DFT results

According to r2SCAN, cubic BAs [F-43m] (+2% biaxial strain in the (110) plane, other dimensions held) has a calculated direct band gap of 3.115 eV. Measurements on unstrained BAs (F-43m) find a smallest direct gap of 4.12 eV (298 K, ellipsometry).
At the r2SCAN level, Tl<sub>2</sub>TeCl<sub>2</sub>Br<sub>4</sub> [I4/m, tetragonal] shows a hole eff. mass (directional harmonic avg.) of 2.253 m_0.
According to HSE06, CaCuAl [P4/nmm, tetragonal] has a formation enthalpy of -0.3 eV atom⁻¹.
According to HSE06, Mg2Cd2STe3 [Cm] (at 1 GPa) has a calculated direct band gap of 2.115 eV.
At the TM level, Ca2LaN2 [R-3m] shows a calculated band-gap energy of 0.0 eV.
According to r2SCAN, TaVN<sub>2</sub> [P-6, hexagonal] has a mean density of states in a window of roughly ±0.4 eV centred on E<sub>F</sub> of 0.261 states/eV per atom.
At the HISS level, CaTiPt2Sn [I-4m2] (remark: without LO-TO splitting) shows a highest-frequency Γ mode without LO–TO splitting of 245 1/cm.
According to HISS, W<sub>3</sub>MoS<sub>3</sub>Se<sub>5</sub> [P3m1, trigonal] (+2% biaxial strain in the (0001) plane, other dimensions held) has a calculated band-gap energy of 0.7 eV.
According to PET-OMat-S (machine-learned potential), Mn<sub>3</sub>Co<sub>4</sub>Ge<sub>2</sub> [P-3m1, trigonal] has a single-crystal elastic constant C44 of 66.16 GPa, a ν<sub>H</sub> of 0.300, a longitudinal sound velocity v<sub>l</sub> (polycrystalline) of 5.548 km/s, a v<sub>t</sub> (polycrystal) of 2.967 km/s and a Debye temperature from elastic constants of 432.6 K.
At the r2SCAN level, Pd<sub>3</sub>Al [P6<sub>3</sub>/mmc, hexagonal] shows a ρ<sub>calc</sub> of 9.884 g/cm3, a mean NN distance of 2.696 Å, a cell length a of 5.541 Å, a length of lattice vector c of 4.376 Å and an average nearest-neighbor distance at the 12-coordinate Pd site of 2.743 Å.
According to r2SCAN, Ba<sub>2</sub>CaSe<sub>3</sub> [P-3m1, trigonal] (on the lattice of Ba2CaTe3) has a mean NN distance of 3.389 Å and an average nearest-neighbor distance at the 6-coordinate Se site of 3.421 Å.
According to PBEsol, Mg<sub>2</sub>Ga [P6<sub>3</sub>/mmc, hexagonal] has a volume of 20 Å³ per atom. Measurements on Mg2Ga (P-62c) find a volume of 20.15 Å³/atom (diffraction).
At the PBEsol level, H<sub>4</sub>PbNCl<sub>3</sub> [R3, rhombohedral] (at 8 GPa) shows a calculated direct band gap of 2.520 eV.
At the MGGAC level, LuSbO<sub>4</sub> [P2/c, monoclinic] (remark: doubtful) shows a hole eff. mass (directional harmonic avg.) of 1.764 m_0.
At the PBEsol+DMFT level, cubic TiS2 [Fd-3m] shows a largest long-lived d-shell local moment in the paramagnetic state of 0.000 μ_B and a maximum instantaneous local moment of a d shell of 1.395 μ_B.
According to PBEsol, Al<sub>5</sub>P<sub>3</sub>Se<sub>3</sub> [Pmm2, orthorhombic] has a lowest ω<sub>opt</sub>(Γ) (< 0 if imaginary) of 47.50 1/cm.
At the LDA level, ZrCo<sub>2</sub>BSi [I4mm, tetragonal] shows a volume of 11 Å³ per atom.
According to Stillinger-Weber (force field), Hg<sub>3</sub>Cd<sub>5</sub>S<sub>5</sub>Se<sub>3</sub> [P3m1, trigonal] has a G<sub>Hill</sub> of 30.84 GPa, a modulus of elasticity (Hill average) of 78.75 GPa, a single-crystal elastic constant C11 of 102.2 GPa, a single-crystal elastic constant C12 of 38.43 GPa, a single-crystal elastic constant C13 of 35.16 GPa and a single-crystal elastic constant C33 of 107.4 GPa.
At the r2SCAN level, MgZn2O3 [P3m1] (at 10 GPa) shows a lattice thermal conductivity at 300 K, averaged over x, y and z of 35.48 W/(m·K), an in-plane (⊥ c) lattice thermal conductivity at 300 K of 38.51 W/(m·K), a κ<sub>L</sub>,c(300 K) of 29.44 W/(m·K) and a lattice thermal conductivity (κ<sub>xx</sub> + κ<sub>yy</sub> + κ<sub>zz</sub>)/3 at 300 K with one isotope per element of 38.39 W/(m·K).
According to CAM-B3LYP, B<sub>2</sub>PSb [R3m, rhombohedral] (+0.5% uniaxial strain along [0001]) has a calculated direct band gap of 4.989 eV.
At the AM05 level, wurtzite ZnO [P63mc] shows a calculated band-gap energy of 0.7 eV. Measurements on it find a band gap of 3.2 eV (bulk).
At the r2SCAN level, Cu2HgSiSe2Te2 [C2] (remark: without LO-TO splitting) shows a highest-frequency Γ mode without LO–TO splitting of 383 1/cm.
According to SevenNet-l3i5 (machine-learned potential), Ba<sub>2</sub>Ag<sub>2</sub>S<sub>2</sub>Se [C2/m, monoclinic] (-1.5% biaxial strain in the (001) plane) has a lowest ω<sub>opt</sub>(Γ) (< 0 if imaginary) of 47.80 1/cm.
At the GLLB-SC level, Ca<sub>2</sub>MgS<sub>3</sub> [P-3m1, trigonal] shows a conduction-band effective mass of 0.46 m_0.
At the r2SCAN+SOC level, Ta<sub>2</sub>NbSi<sub>2</sub>C<sub>5</sub> [P3m1, trigonal] shows a volume of 13 Å³ per atom.
According to r2SCAN, PbSe<sub>2</sub> [I4/mcm, tetragonal] (+1.5% biaxial strain in the (001) plane, other dimensions held) (remark: without LO-TO splitting) has a highest-frequency Γ mode without LO–TO splitting of 265 1/cm.
At the sX-LDA level, KTlCl<sub>4</sub> [I4<sub>1</sub>/a, tetragonal] shows a calculated band-gap energy of 3.3 eV.
According to PBEsol, Nb<sub>4</sub>TiCN<sub>4</sub> [P-6m2, hexagonal] has a lowest ω<sub>opt</sub>(Γ) (< 0 if imaginary) of 95.54 1/cm, an ab-plane electron-phonon resistivity at 300 K of 16.15 μΩ-cm, a ρ<sub>c</sub> (phonon-limited, 300 K) of 306.4 μΩ-cm, a λ<sub>e</sub>-ph of 0.279 and an electron mean free path (EMFP) at 300 K of 7.190 nm.
According to HSE06, CdAl<sub>4</sub>Sb<sub>4</sub>S [R3m, rhombohedral] has a cell length a of 4.336 Å, a length of lattice vector c of 52.70 Å, a ρ<sub>calc</sub> of 4.292 g/cm3 and a mean NN distance of 2.583 Å.
According to PET-OMat-S (machine-learned potential), Ta2Nb2Co4Si3Ge [I-42m] has a G<sub>Hill</sub> of 95.65 GPa, a modulus of elasticity (Hill average) of 246.9 GPa, an ω<sub>max</sub>(Γ) of the simulation cell of 350.8 1/cm, an enthalpy of mixing ΔH<sub>mix</sub> from the P-4m2 end members TaNbCo<sub>2</sub>Si<sub>2</sub> and TaNbCo<sub>2</sub>Ge<sub>2</sub> of -0.693 meV/atom, a ν<sub>H</sub> of 0.291 and a longitudinal sound velocity v<sub>l</sub> (polycrystalline) of 6.131 km/s.
According to PET-MAD-S 1.6 (machine-learned potential), B<sub>6</sub>NP<sub>5</sub> [P3m1, trigonal] has a G<sub>Hill</sub> of 141.1 GPa, a modulus of elasticity (Hill average) of 336.9 GPa, a single-crystal elastic constant C11 of 354.5 GPa, a single-crystal elastic constant C12 of 129.0 GPa, a single-crystal elastic constant C13 of 52.95 GPa and a single-crystal elastic constant C33 of 476.3 GPa.
At the r2SCAN+D3(BJ) level, CdHgZn<sub>2</sub>Te<sub>4</sub> [I-4, tetragonal] shows a volume of 31 Å³ per atom.